DFT results

At the PBEsol+D3(BJ) level, chalcopyrite AgGaSe2 (space group I-42d) (+0.75% shear strain between [110] and [001]) shows a theoretical band gap of 0.28 eV. In experiments on unstrained AgGaSe2 (I-42d), the band gap is 1.8 eV (powder, optical band gap).
At the DFT-PBEsol level, Al1 Ga3 P1 Sb3 (space group R3m) (-0.5% biaxial strain in the (0001) plane) shows a theoretical band gap of 0.00 eV.
At the GW (G0W0 from PBE) level, HBr phase III shows a theoretical band gap of 7.16 eV.
According to DFT-PBEsol, Y2RuZnC (yttrium ruthenium zinc carbide) (space group P4/mmm) (+1% biaxial strain in the (100) plane) has a theoretical band gap of 0.00 eV.
At the vdW-DF-C09 level, the Sc-Pd-Ga compound ScPd2Ga4 (space group R-3m) (+2% uniaxial strain along [11-20]) shows a theoretical band gap of 0.00 eV.
According to HISS, PtB (platinum boride) (space group I4_1/amd) has a theoretical band gap of 0.00 eV.
According to evGW0@r²SCAN, CdHgZn4Te6 (cadmium mercury zinc telluride) (space group P3m1) has a theoretical band gap of 1.42 eV.
At the evGW@r²SCAN level, TlGaCl6 (thallium gallium chloride) (space group C2) shows a theoretical band gap of 5.29 eV.
According to GW (G0W0 from r²SCAN), Br2 I1 Sn1 (space group C2/m) (-1% biaxial strain in the (001) plane) has a theoretical band gap of 4.15 eV.
According to DFT-HSE06, Au1 F1 Sr1 Te1 (space group P4/nmm) has a theoretical band gap of 1.43 eV.
At the DFT-PBEsol level, F1 K3 O4 Se1 (space group P-43m) shows a theoretical band gap of 4.29 eV.
According to HSE06@PBE, CdInBr3 (cadmium indium bromide) (space group Pnma) (on the lattice of MgInBr3) has a theoretical band gap of 2.38 eV.
According to DFT-HSE06, CaW2O6 (space group P-31m) has a theoretical band gap of 0.00 eV.
At the DFT-r2SCAN level, WC-type TaN (-3.6% biaxial strain in the (10-10) plane) shows a theoretical band gap of 0.00 eV. When unstrained TaN (ε, hexagonal B35) is measured, the band gap is 0 eV (a metal, no gap).
At the HSEsol level, Ge3 S1 Se5 (space group P31m) (on the lattice of Pt3SSe5) shows a theoretical band gap of 0.00 eV.
At the DFT-HSE06 level, K4NiPdS4 (potassium nickel palladium sulfide) (space group C2/m) (-2.4% biaxial strain in the (001) plane) shows a theoretical band gap of 2.22 eV.
At the r²SCAN+SOC level, the Pt-Tl compound Pt2Tl3 (space group P-3m1) shows a theoretical band gap of 0.00 eV.
At the DFT-HSE06 level, Ba2BiTaO6 (barium bismuth tantalum oxide) (space group R-3) (at 2 GPa) shows a theoretical band gap of 3.56 eV. Experiment gives Ba2BiTaO6 (R-3) a band gap of 3.2 eV (film, 40 nm, optical absorption).
At the vdW-DF3-opt2 level, Hf5Os4Co (space group P4/mmm) shows a theoretical band gap of 0.00 eV.
According to DFT-HSE06, the U-Sn compound USn3 (space group P4/mmm) has a theoretical band gap of 0.00 eV. As measured, USn3 (Pm-3m) has a band gap of 0 eV (a metal, no gap).
According to DFT-r2SCAN, NaCl-type CuO has a theoretical band gap of 0.00 eV.
At the rev-vdW-DF2 level, γ-InSe (+1.2% biaxial strain in the (10-10) plane) shows a theoretical band gap of 0.17 eV. In experiments on unstrained InSe (γ, R3m), the band gap is 1.29 eV.
According to HSE03, Mg2TiO4 (magnesium titanium oxide) (space group I4/mmm) has a theoretical band gap of 2.90 eV.
At the PBEsol+D3(BJ) level, anorpiment (As2S3) (space group P-1) (at 0.5 GPa) (remark: doubtful: it relaxed to a cell whose proportions differ from the given one's by over 8%) shows a theoretical band gap of 1.13 eV. Experimentally, As2S3 (amorphous, glass) at ambient pressure has an optical gap of 2.39 eV (approximate).